Calculated properties

When PbMg3S2Se2 [Cmmm] is calculated with PET-OMat-S (machine-learned potential), the V/N is 21.9 Å3/atom.
We ran rigid-ion Morse (force field) on Ba2ZrTiO6 [P4mm] (ε_biax = +1% in the (001) plane) (remark: doubtful) and found that its V/N is 13.9 Å3/atom.
When MnFePtNi9 [P4mm] is calculated with MACE-MPA-0 (machine-learned potential), the V/N is 11.6 Å3/atom.
We ran MACE-MPA-0+D3(BJ) (machine-learned potential) on thortveitite-type magnesium pyroarsenate [C2/m] and found that its V/N is 12.1 Å3/atom. As measured, Mg2As2O7 (C2/m) has a volume of 11.77 Å³/atom (diffraction).